DFT results

DFT-r2SCAN gives MnFeCo2Ni4 in Pmm2, No. 25 (-4.5% equibiaxial strain in (001)) an atomic volume of 10.7 Å³ per atom. Measurements on Sn (I41/amd) find a volume of 27.06 Å³/atom (298 K, diffraction). DFT-r2SCAN gives Sn in Cmcm (remark: doubtful: it relaxed to a cell whose proportions differ from the given one's by over 8%) an atomic volume of 28.4 Å³ per atom. DFT-PBEsol gives ordered GaAs0.5P0.5 in Pmc21, No. 26 an atomic volume of 21.3 Å³ per atom. DFT-PBEsol gives ZrRuMnAl in F-43m, No. 216 (ε_[001] = -0.8%, uniaxial) an atomic volume of 14.7 Å³ per atom. In the lab, C2H5NO2 (P1) at ambient pressure shows a volume of 7.68 Å³/atom (100 K, diffraction). PET-MAD-S 1.6+D3(BJ) (machine-learned potential) predicts that C2H5NO2 in P1, No. 1 (P = 4 GPa) has an atomic volume of 6.6 Å³ per atom. Experimentally, UCu2Si2 (I4/mmm) has a volume of 15.75 Å³/atom (diffraction). DFT-PBEsol gives UCu2Si2 in P4/nmm, No. 129 an atomic volume of 15.2 Å³ per atom. MEAM (force field) predicts that Fe2Pt7 in P-31m, No. 162 (ε_[0001] = +0.5%, uniaxial) has an atomic volume of 14.4 Å³ per atom. In experiments on ScCl3 (R-3), the volume is 26.11 Å³/atom (293 K, diffraction). HSE06+D3 gives ScCl3 in Pmmn, No. 59 an atomic volume of 27.1 Å³ per atom. DFT-r2SCAN predicts that SrZnGe2O6 in R-3, No. 148 has an atomic volume of 13.2 Å³ per atom. In experiments on unstrained Bi4Se3 (R-3m), the volume is 30.08 Å³/atom (diffraction). GFN1-xTB (tight binding) gives laitakarite (Bi4Se3) in R-3m (-2% biaxial strain in the (10-10) plane) an atomic volume of 27.1 Å³ per atom. rev-vdW-DF2 predicts that SOF2 in P21/c, No. 14 (P = 1 GPa) has an atomic volume of 15.3 Å³ per atom. DFT-HSE06 gives Sr2TeSe2 in I4/mmm, No. 139 (P = 1 GPa) an atomic volume of 30.2 Å³ per atom. rev-vdW-DF2 predicts that In3Ga5Se5S3 in P3m1 (at 0.5 GPa) has an atomic volume of 25.0 Å³ per atom. BEEF-vdW predicts that YNi2Ga in P63/mmc, No. 194 (-4.5% equibiaxial strain in (0001)) has an atomic volume of 15.9 Å³ per atom. r²SCAN+rVV10 gives Sn2CdO2I2 in C2/m, No. 12 an atomic volume of 24.9 Å³ per atom. DFT-r2SCAN predicts that Ta2Co3Ir in R-3m, No. 166 has an atomic volume of 13.7 Å³ per atom. DFT-PBEsol gives MnCo5Ga6 in Cmmm, No. 65 an atomic volume of 11.6 Å³ per atom. DFT-HSE06 gives WRu4NiAl2 in R-3m, No. 166 (+2.4% equibiaxial strain in (10-10)) an atomic volume of 13.7 Å³ per atom. r²SCAN+D4 predicts that Sb4TeSe3Br4 in P3m1, No. 156 has an atomic volume of 31.1 Å³ per atom. DFT-PBEsol gives Ta3VC4 in Pm-3m, No. 221 an atomic volume of 10.5 Å³ per atom. DFT-HSE06 predicts that Na2TeCl4Br2 in I4/mmm, No. 139 has an atomic volume of 30.0 Å³ per atom. SevenNet-l3i5 (machine-learned potential) predicts that LaYAg3Zn in Cm, No. 8 (+2% equibiaxial strain in (100)) has an atomic volume of 23.5 Å³ per atom. r²SCAN+D3(BJ) gives Te2O3F2 in P-1, No. 2 (ε_[100] = +2.4%, uniaxial) an atomic volume of 14.3 Å³ per atom. vdW-DF2 predicts that Li2WS4 in I-42m, No. 121 has an atomic volume of 26.2 Å³ per atom.